{"compound": "cubic TiBaO3", "space_group": "Pm-3m, no. 221", "method": "DFT-LDA", "effective mass of electrons [m_e]": 0.57, "measured": "TiBaO3 (phase not stated): electron mass = 10 m_e (smallest effective mass, slightly oxygen-deficient)"}
{"compound": "MoS2", "system": "atomically thin sheet, -1.2% biaxial strain in its plane", "method": "DFT-LDA", "effective mass of electrons [m_e]": 0.68}
{"compound": "SnAg3P7", "space_group": "P21/m, no. 11", "system": "+3% biaxial strain in the (001) plane, other dimensions held", "method": "DFT (PBEsol)", "effective mass of electrons [m_e]": 0.37}
{"compound": "GeP", "system": "atomically thin sheet, -0.5% biaxial strain in its plane", "method": "GLLB-SC", "effective mass of electrons [m_e]": 0.28}
{"compound": "AgSbO2", "space_group": "P4mm, no. 99", "method": "DFT (r2SCAN)", "effective mass of electrons [m_e]": 0.49}
{"compound": "Sc4ZnMgO8", "space_group": "F-43m, no. 216", "method": "DFT (PBE)", "effective mass of electrons [m_e]": 0.58}
{"compound": "SnHfSr2O6", "space_group": "Fm-3m, no. 225", "system": "at 4.5 GPa", "method": "optB88-vdW", "effective mass of electrons [m_e]": 0.36}
{"compound": "AlGa2N3", "space_group": "C2/m, no. 12", "method": "r²SCAN+SOC", "effective mass of electrons [m_e]": 0.25}
{"compound": "nantokite (CuCl)", "method": "AM05", "effective mass of electrons [m_e]": 0.22, "measured": "electron mass = 0.43 m_e (experimental value from a literature table)"}
{"compound": "Na2TaNbO6", "space_group": "R-3", "method": "DFT-LDA", "remark": "doubtful", "effective mass of electrons [m_e]": 0.47}
{"compound": "Al2Sc2GaYN6", "space_group": "C2, no. 5", "method": "DFT (PBE)", "effective mass of electrons [m_e]": 0.42}
{"compound": "ordered Si0.5Ge2.5N4", "space_group": "Pm, no. 6", "system": "+1.5% uniaxial strain along [001], other dimensions held", "method": "DFT (r2SCAN)", "effective mass of electrons [m_e]": 0.28}
{"compound": "Sn2GeSiO8", "space_group": "Cmmm", "method": "DFT (PBE)", "effective mass of electrons [m_e]": 0.21}
{"compound": "In4AlP4As", "space_group": "Imm2", "method": "DFT (PBE)", "effective mass of electrons [m_e]": 0.06}
{"compound": "GeSiN2O", "space_group": "Cc, no. 9", "method": "DFT (PBE)", "effective mass of electrons [m_e]": 0.44}
{"compound": "AlScO3", "space_group": "C2/c, no. 15", "method": "DFT (PBE)", "effective mass of electrons [m_e]": 2.36}